HSE03 predicts that cubic KNaZn$_{2}$F$_{6}$ in Fm$\bar{3}$m has a calculated energy band gap of 5.52 eV.
DFT (PBE) predicts that tetragonal MgLuIn$_{3}$Tl$_{3}$ in P$\bar{4}$m2 (+1% (001) biaxial strain, out-of-plane dimension fixed) has a calculated energy band gap of 0.00 eV.
HSE06@PBE gives InGa5P5As in P3m1 (+1% uniaxial strain along [0001]) a calculated energy band gap of 1.41 eV.
PBEsol0 gives orthorhombic Cd$_{3}$SeTe$_{2}$ in Imm2 a calculated energy band gap of 2.00 eV.
HSE03 predicts that rhombohedral B$_{2}$NP in R3m (-2% (0001) biaxial strain) has a calculated energy band gap of 0.25 eV.
DFT-LDA predicts that orthorhombic SrTaNb$_{2}$O$_{6}$ in Amm2 (ε_[001] = +0.8%, uniaxial) has a calculated energy band gap of 0.00 eV.
HSE06 hybrid DFT predicts that tetragonal Mg$_{2}$ZrTiO$_{6}$ in P4/mmm has a calculated energy band gap of 1.97 eV.
r2SCAN meta-GGA gives monoclinic VNbO$_{4}$ in P2$_{1}$/c (FM state) a calculated energy band gap of 0.00 eV.
HSE06@PBE predicts that wurtzite zinc(II) oxide has a calculated energy band gap of 2.51 eV. In the lab, it shows a band gap of 3.2 eV (300 K).
r2SCAN meta-GGA gives trigonal Cr$_{2}$MnSb$_{3}$ in P$\bar{3}$m1 a calculated energy band gap of 0.00 eV.
DFT (PBE) gives rhombohedral caesium dichloroiodide in R$\bar{3}$m (strained +4.5% in shear between [0001] and [1$\bar{1}$00]) a calculated energy band gap of 2.18 eV.
HSE06 hybrid DFT gives orthorhombic YAgSTe in Pmm2 (cell parameters taken from ScAgSTe) a calculated energy band gap of 0.89 eV.
DFT (PBE) predicts that orthorhombic ordered NiP$_{0.5}$As$_{0.5}$ in Amm2 (Amm2 chemical order, 61% hetero-pairs) has a calculated energy band gap of 0.00 eV.
PBE+D3(BJ) gives tetragonal RbNaHI in P4mm a calculated energy band gap of 3.41 eV.
TPSS gives tetragonal KMgYN$_{2}$ in P$\bar{4}$m2 (pressure: 1 GPa) a calculated energy band gap of 1.19 eV.
DFT-LDA predicts that B1 rubidium bromide has a calculated energy band gap of 3.79 eV. When it is measured, the band gap is 7.2 eV.
HSE06@PBE gives hexagonal zinc sulphide a calculated energy band gap of 3.46 eV. Experiment gives it a band gap of 3.91 eV (2H, 2 K, gap at Gamma).
PBE+D3(BJ) predicts that tetragonal hafnium diselenide in P4$_{2}$/nmc (remark: doubtful: the gap is so narrow that the bands may be crossed or inverted) has a calculated energy band gap of 0.11 eV. Experimentally, HfSe2 (P-3m1) has a band gap of 1.13 eV.
DFT (PBE) predicts that orthorhombic ZrNbC$_{2}$ in Pmmn has a calculated energy band gap of 0.00 eV.
HSE06 hybrid DFT predicts that hexagonal germanium monoselenide in P6$_{3}$mc has a calculated energy band gap of 1.39 eV. In the lab, GeSe (orthorhombic) shows a band gap of 1.2 eV (approximate value).
HSE03 gives rhombohedral Na$_{2}$TeCl$_{3}$Br$_{3}$ in R3m a calculated energy band gap of 2.61 eV.
HSEsol gives rhombohedral ScGaAl$_{2}$O$_{6}$ in R3 a calculated energy band gap of 5.88 eV.
PBE+D3(BJ) predicts that hexagonal LiZn$_{2}$ in P6/mmm has a calculated energy band gap of 0.00 eV.
LDA+U gives tetragonal SrCaSn$_{2}$O$_{6}$ in P4/mmm (cell parameters taken from SrCaTi$_{2}$O$_{6}$) a calculated energy band gap of 3.67 eV.
revPBE gives TiTaMo4 in P2/m (-1.5% biaxial strain in the (001) plane) a calculated energy band gap of 0.00 eV.
PBE+D3(BJ) gives trigonal BaSi2 in P-3m1 a calculated energy band gap of 0.00 eV. Experimentally, BaSi2 (orthorhombic, BaSi2 type, Pnma) has a band gap of 1.3 eV (300 K, indirect; one of two listed values).
SCAN predicts that rhombohedral LiAgTaNbO$_{6}$ in R3 (cell parameters taken from NaLiTaNbO$_{6}$) has a calculated energy band gap of 2.46 eV.
HSE06@PBE gives Zn3STe2 in C222 (+2.4% biaxial strain in the (001) plane, other dimensions held) a calculated energy band gap of 1.86 eV.
optB88-vdW predicts that TiSi3O8 in P3m1 (+4.5% biaxial strain in the (10-10) plane, other dimensions held) has a calculated energy band gap of 3.62 eV.
r2SCAN meta-GGA predicts that zinc-blende aluminium phosphide (+1.6% strain along the [110] axis, no transverse cell relaxation) has a calculated energy band gap of 1.86 eV. When unstrained AlP (F-43m) is measured, the band gap is 2.45 eV (300 K).
DFT-LDA predicts that monoclinic Rb$_{6}$ClBr$_{5}$ in C2/m (-0.5% (100) biaxial strain) has a calculated energy band gap of 3.89 eV.
HSE06@PBE predicts that tetragonal indium niobate in P$\bar{4}$m2 has a calculated energy band gap of 4.01 eV.